Simulation summary

[rev-vdW-DF2] tetragonal Pt2Zr2Ca (space group #139): volume = 23.0 Å³/atom
[r2SCAN+D3(BJ)] monoclinic AlLaSeS (space group #6): energy of formation = -1.66 eV/atom
[GGA-PBEsol] monoclinic Cd4ZnBeS6 (space group #8) (remark: without LO-TO splitting): top optical phonon = 502 cm-1
[PET-OMat-S (machine-learned potential)] rhombohedral Sn4MgSe5 (space group #166), (0001)-plane biaxial strain: -1%: volume = 26.3 Å³/atom
[HSE] monoclinic SrAsH (space group #11), (010)-plane biaxial strain: +0.8%: calculated band gap = 1.23 eV
[MS-PBEl] cubic Co4MoZr (space group #216): density of states within about 0.2 eV of the Fermi level = 1.609 states/eV per atom
[r²SCAN] rhombohedral BiCa2SbO6 (space group #148): volume = 14.1 Å³/atom
[MS2] trigonal GaCu2ScO4 (space group #164) (remark: doubtful: it includes the strain energy of another functional's geometry): energy of formation = -1.92 eV/atom
[MS2] trigonal GaKPH (space group #156): calculated band gap = 2.31 eV
[r²SCAN] tetragonal Sn2MgBeSb4 (space group #121): density = 5.035 g/cm³, mean distance to the nearest neighbour = 2.599 Å, lattice constant a = 6.375 Å, lattice constant c = 12.30 Å, mean distance from the Sb site to its first shell of neighbours = 2.461 Å
[PET-MAD-S 1.6 (machine-learned potential)] monoclinic BiMg2Ba4AsSb2 (space group #6): lowest optical phonon at the zone centre (negative if imaginary) = 43.10 cm⁻¹
[r²SCAN] PbHfO3 (space group R3m): volume = 14.2 Å³/atom; vs experiment: PbHfO3 (Pbam): volume = 14.10 Å³/atom (100 K, diffraction)
[SCAN+rVV10] Al2B3P4Sb (space group R3m): energy of formation = -0.18 eV/atom
[r²SCAN] orthorhombic Ir5V3 (space group #38): lowest optical phonon at the zone centre (negative if imaginary) = 93.81 cm⁻¹
[MACE-MPA-0 (machine-learned potential)] monoclinic W3NiB4 (space group #8), +3.6% shear, axes [100] and [010]: lowest optical phonon at the zone centre (negative if imaginary) = 76.10 cm⁻¹
[GGA-PBEsol] hexagonal MoZnN2 (space group #194): bulk modulus = 277 GPa
[GGA-PBEsol] monoclinic ordered SnSe0.5S0.5 (space group #12): volume = 25.0 Å³/atom
[r²SCAN] trigonal ordered Ga0.5Al0.5Sb (space group #156), +2% uniaxial deformation along [0001]: volume = 29.6 Å³/atom
[HSE] Pb6S5Se (space group P-3m1) (remark: doubtful): mean electron mass = 0.16 m_e
[HSE12] LaAlTa2O8 (space group Imm2): calculated smallest direct gap = 5.195 eV
[WC] tetragonal AuRbC2 (space group #123), -3% uniaxial deformation along [001]: calculated band gap = 1.74 eV
[r²SCAN] Ti4NbCu3 (space group P4/mmm): net moment = 0.35 μB/atom
[SCAN+rVV10] tetragonal InAgRh2 (space group #123): energy of formation = -0.04 eV/atom
[HISS] tetragonal IrRuBaAs2 (space group #119): volume = 21.2 Å³/atom
[HSE] rhombohedral Ba3GeS2O3 (space group #160): calculated band gap = 3.92 eV
[PET-OMAD-S (machine-learned potential)] Si5CGe4 (space group I-4m2): shear modulus (Hill average) = 53.03 GPa, Young's modulus (Hill average) = 133.4 GPa, elastic constant C11 = 169.5 GPa, elastic constant C12 = 43.10 GPa, elastic constant C13 = 63.60 GPa, elastic constant C33 = 146.9 GPa
[GGA-PBEsol] rhombohedral ordered Hf0.25Ti0.75S2 (space group #166): volume = 19.4 Å³/atom
[HSE] monoclinic Si2GeGa (space group #8): bulk modulus = 59 GPa
[r²SCAN] Ca2Au2Ag2SiGe3 (space group C2): mean distance from Ge to its 5 nearest neighbours = 2.589 Å, mean distance from Si to its 5 nearest neighbours = 2.503 Å
[r²SCAN] tetragonal B5N4P (space group #82) (remark: doubtful): mean electron mass = 0.36 m_e
[HSE06+D3(BJ)] rhombohedral niobium disulphide (space group #160), using the NbSe2 cell parameters: lowest optical phonon at the zone centre (negative if imaginary) = 215.6 cm⁻¹
[r2SCAN+D3(BJ)-ATM] trigonal Ti2HfSiC4 (space group #156) (remark: doubtful): static permittivity = 22.5